PET-OMat-S (machine-learned potential) gives Co2SiO4 in Fd-3m a volume per atom of 9.8 Å³/atom. Experimentally, Co2SiO4 (Pnma) has a volume of 10.62 Å³/atom (diffraction). PBE gives wurtzite ZnS in P63mc (started as wurtzite) (remark: without LO-TO splitting) a maximum zone-center phonon frequency (no LO-TO splitting) of 321 1/cm. In experiments on ZnS (F-43m), the highest zone-centre phonon is 277.5 cm⁻¹ (16 K, Raman scattering). GFN1-xTB (tight binding) gives AlB5N6 in P-62m (+1.5% uniaxial strain along [1-100]) (remark: doubtful) an electron effective mass of 1.23 m_e. PET-OMat-S (machine-learned potential) predicts that Pd5CuSn2 in Pmm2 has a formation energy of -0.45 eV atom⁻¹. revPBE gives cubic K2SeBr6 in Fm-3m a formation energy of -0.89 eV atom⁻¹. PBE gives NbReGe2Si2 in Cm (+1% biaxial strain in the (001) plane, other dimensions held) a mean density of states in a window of roughly ±0.2 eV centred on EF of 0.249 states/eV per atom. PET-OMat-S (machine-learned potential) predicts that ScGa4Al3N8 in Pm (-1% uniaxial strain along [100]) has a strain energy of 0.929 meV per atom and a uniaxial normal stress (compression negative) of -2.535 GPa. PBEsol gives Pd2In3 in P-3m1 (on the lattice of Ni2In3) a mean density of states in a window of roughly ±0.2 eV centred on EF of 0.264 states/eV per atom. EAM (force field) gives Pt2Cu3Al5 in P4/mmm (+1.5% biaxial strain in the (001) plane, other dimensions held) (remark: doubtful: it relaxed to a cell whose proportions differ from the given one's by over 8%) a strain energy of 4.244 meV per atom and an average in-plane stress (σxx + σyy)/2 (tensile > 0) of 2.962 GPa. SCAN predicts that 4H-SiC has a theoretical electronic band gap of 2.60 eV. Measurements on SiC (P63mc) find a band gap of 3.26 eV (4H, below 5 K). SCAN gives YAlN2 in R-3m (on the lattice of YScN2) a hole effective mass (harmonic mean over directions) of 0.460 m_e. PBE gives AgHgAsS3 in Cc a volume per atom of 23.6 Å³/atom. Measurements on it find a volume of 21.86 Å³/atom (diffraction). r2SCAN gives Mg3Sb2P4 in P-43m (+3.6% biaxial strain in the (001) plane) a lowest optical phonon frequency at Γ (imaginary shown as negative) of 49.11 1/cm. rev-vdW-DF2 predicts that PbGeCSi in P3m1 (at 3 GPa) has a unit cell dimension a of 3.546 Å, a c of 21.44 Å, a theoretical density of 6.827 g/cm³, an average nearest-neighbour interatomic distance of 2.213 Å, a shortest Ge–X distance (X in the first shell) of 2.301 Å and a longest Ge bond length in the first coordination shell of 2.437 Å. PBE gives Pb2NbSnO6 in P4/mmm a mean density of states in a window of roughly ±0.2 eV centred on EF of 0.330 states/eV per atom. HSE06@PBE gives ordered Mg0.5Zn0.5Se in Cm a theoretical lowest direct bandgap of 2.828 eV. PW91 gives FeCoB2 in P21/m (remark: doubtful: it includes the strain energy of another functional's geometry) a formation energy of -0.37 eV atom⁻¹. CHGNet 0.3.0 (machine-learned potential) predicts that a two-dimensional (2D) nanosheet of PbI2 (-1% biaxial strain in its plane) (remark: without LO-TO splitting) has a maximum zone-center phonon frequency (no LO-TO splitting) of 69 1/cm. HSE06@PBE gives YTaO4 in P21 a theoretical electronic band gap of 5.03 eV. As measured, YTaO4 (phase not stated) has an optical gap of 5.0 eV (luminescence excitation spectrum). GFN1-xTB (tight binding) predicts that rock-salt AgCl in Fm-3m (+2.4% biaxial strain in the (111) plane, other dimensions held) has a lowest optical phonon frequency at Γ (imaginary shown as negative) of 93.71 1/cm. rev-vdW-DF2 predicts that Pb2SnO3 in P21/m (-1.2% uniaxial strain along [100]) has a volume per atom of 19.5 Å³/atom. LDA gives GeBi2Te4 in I-4m2 a theoretical density of 7.479 g/cm³, an average nearest-neighbour interatomic distance of 2.981 Å, a unit cell dimension a of 6.096 Å, a c of 11.96 Å and a mean distance d_avg of the 6 nearest atoms from the Bi site of 3.067 Å. In the lab, GeBi2Te4 (trigonal, R-3m) shows a density of 7.512 g/cm³ (calculated from X-ray cell). PBE gives MgHgSeTe in R3m (remark: doubtful: the gap is so narrow that the bands may be inverted) an electron effective mass of 0.04 m_e. optB88-vdW predicts that SiO2 in Pccn (+1% biaxial strain in the (100) plane) has a theoretical lowest direct bandgap of 5.409 eV. Measurements on unstrained SiO2 (P42/mnm) find an optical gap of 8.75 eV (single crystal, 290 K, optical absorption threshold). PBEsol predicts that MgZnSi2N4 in P21 (-0.75% biaxial strain in the (001) plane) has a longest Zn bond length in the first coordination shell of 2.060 Å and a strain component in the direction normal to (001) of 0.610 %. PET-OMAD-S (machine-learned potential) gives alpha-Sn in Fd-3m (at 4 GPa) a volume per atom of 32.1 Å³/atom. Experiment gives Sn (Fd-3m) at ambient pressure a volume of 34.19 Å³/atom (diffraction). PET-OMat-S (machine-learned potential) gives Ta4FeS8 in F-43m a formation energy of -0.90 eV atom⁻¹. mBJ gives CuBiO2 in P3m1 an electron effective mass of 3.76 m_e. LDA predicts that BaPbZr2O6 in Cm has a ΔE (vs. Amm2 phase) of 0.00 meV per atom. SevenNet-l3i5 (machine-learned potential) predicts that BaB6 in Pm-3m (remark: without LO-TO splitting) has a maximum zone-center phonon frequency (no LO-TO splitting) of 1089 1/cm. PBE+D3(BJ) gives TiReS2Se2 in Pm (-1% biaxial strain in the (001) plane) a volume per atom of 18.6 Å³/atom. PET-OMat-S (machine-learned potential) predicts that PtPdGeSi in Pm has a volume per atom of 16.0 Å³/atom.